Formula  Symmetry  Case  experiment  Theory  Remark  Result
Ga-Al-Sn compound Ga6AlSn  P4/mmm  -  -  PBEsol  -  cell length a 4.129 angstrom; c-axis lattice parameter 8.790 angstrom
NbW3Mo2C3 (niobium tungsten molybdenum carbide)  P3m1  manganese at the niobium position, 1 of 4 replaced  -  r2SCAN+rVV10  -  density of states within about 0.4 eV of the Fermi energy 0.448 states/eV per atom
Ba-Mg-Ag compound BaMgAg  P4/nmm  (100) surface plane, film thickness 9.4 Å  -  PBEsol  -  workfunction 2.85 eV
WGe2  I4/mmm  V substituting for W, 1 in 9  -  HSE06  -  density of states within about 0.4 eV of the Fermi energy 0.199 states/eV per atom
NbIr  P4/mmm  Zr substituting for Ir, 1 in 16  -  HSE06  -  substitution energy 1.28 eV
α-vanadium pentoxide  Pmmn  manganese at the vanadium position, doped with 12.5% manganese  -  PBEsol  -  total spin magnetic moment of the cell 2 μB; largest on-site spin moment 1.351 μB
SrIn2S4  I422  -  -  HSE06  -  median optical transition energy 7.029 eV
MgGa2SnAs4 (magnesium gallium tin arsenide)  I-42m  -  -  PBEsol  -  computed largest energy gap near the Fermi level 0.307 eV; computed energy of the lowest unoccupied state relative to the highest occupied state 0.307 eV
Ni-Ga-Sn compound NiGaSn  F-43m  neutral interstitial oxygen, 24-atom supercell  -  AM05+U  -  density of states within about 0.4 eV of the Fermi energy 0.374 states/eV per atom
ZrTaSi (zirconium tantalum silicide)  P4/nmm  -  -  optB88-vdW  doubtful: it includes the strain energy of another functional's geometry  formation enthalpy -0.65 eV per atom
CdNa2STe  P3m1  -  -  M08-SO  -  computed largest energy gap near the Fermi level 3.523 eV; computed energy of the lowest unoccupied state relative to the highest occupied state 3.523 eV
BiCa2SbO6  R3  hafnium at the bismuth position, 1 of 4 replaced  -  r²SCAN  doubtful  substitution energy -5.22 eV
Co2AlSi2  P-3m1  Re substituting for Co, 1 in 12  -  r²SCAN  -  density of states within about 0.4 eV of the Fermi energy 0.386 states/eV per atom
Zr8Al2C3N3  P-3m1  P substituting for C (site 1 of 2), 1 in 9  -  r²SCAN  -  density of states within about 0.4 eV of the Fermi energy 0.292 states/eV per atom
IrRhCoAl3  P4mm  (110) surface, 8.3 Å film  -  HSE06  -  magnetic moment per atom 0.17 μB/atom
Cu-Al compound Cu3Al4  R-3m  (11-20) surface plane, film thickness 4.2 Å  -  optB88-vdW  doubtful  density of states within about 0.2 eV of the Fermi energy 0.522 states/eV per atom
Mg-Sn-Bi compound Mg6Sn5Bi  C2/m  neutral tin interstitial, 24-atom supercell  -  PBEsol  -  density of states within about 0.4 eV of the Fermi energy 0.410 states/eV per atom
Ca-La-Ru compound CaLa2Ru  C2/m  (100) surface plane, film thickness 12.6 Å  -  PET-MAD-S 1.6 (machine-learned potential)  -  surface energy per unit area 0.44 J m⁻²
TiSn3O8 (titanium tin oxide)  Immm  -  -  revTPSS  -  hole eff. mass (directional harmonic avg.) 1.492 mₑ
BaSi4O9  P-6c2  Be substituting for Si (4-fold site), 1 in 8  -  HSE06  -  substitution energy 5.62 eV
La3Ir2  R-3  Sr substituting for La (10-fold site), 11.1% Sr  -  WC  -  density of states within about 0.4 eV of the Fermi energy 0.687 states/eV per atom
barium metaniobate(010) surface  C2/m  film thickness 7.8 Å  -  PBEsol  -  surface energy per unit area 0.65 J m⁻²
Sc4AsSe4(110) surface  I4/m  film thickness 12.0 Å  -  PET-OMat-S (machine-learned potential)  -  surface energy per unit area 0.78 J m⁻²
La2Ni9Si (lanthanum nickel silicide)  Cmmm  gadolinium at the lanthanum position, 1 of 6 replaced  -  r²SCAN  -  density of states within about 0.4 eV of the Fermi energy 0.783 states/eV per atom; electron spin polarization in an energy window around E_F -24.66 %; total spin magnetic moment of the cell 11.19 μB; largest on-site spin moment 7.019 μB
Y3Sc5N8  C2/m  As substituting for N (site 1 of 4), 1 in 16  -  BEEF-vdW  doubtful: it includes the strain energy of another functional's geometry  substitution energy 3.70 eV
antiperovskite SnBa3O  -  -  -  r²SCAN  -  bulk modulus K 41 GPa
zinc aluminum selenide  P-42m  -  ZnAl2Se4 (I-4): band gap 3.52 eV (13 K, optical energy gap)  WC  -  computed largest energy gap near the Fermi level 1.923 eV; computed energy of the lowest unoccupied state relative to the highest occupied state 1.923 eV
Ni2SnAs  Pmmn  -  -  MACE-MPA-0 (machine-learned potential)  without LO-TO splitting  highest Γ-point phonon frequency 274 cm-1
Ba3Pt4Sn4  I-43m  Sb substituting for Sn, 25% Sb  -  BEEF-vdW  -  density of states within about 0.4 eV of the Fermi energy 0.574 states/eV per atom
Pt-Cu compound Pt2Cu  -  thin film exposing the (0001) face, ≈13 Å thick, Pt → Pd substitution at the outermost Pt sites  -  PBEsol+DMFT  -  long-time d-shell moment in the paramagnet (maximum over sites) 0.047 μB; max. instantaneous d moment 0.611 μB; ratio of the quasiparticle effective mass to the band mass 1.028
Ta3Nb3W2C4 (tantalum niobium tungsten carbide)  P3m1  zirconium at the tantalum position (site 2 of 3), 1 of 12 replaced  -  r2SCAN+SOC  -  substitution energy 0.01 eV
AlGa7As7Sb  R3m  neutral aluminum interstitial, vs. pure elements, 48 atoms/cell  -  WC  doubtful: it includes the strain energy of another functional's geometry  energy of formation 2.00 eV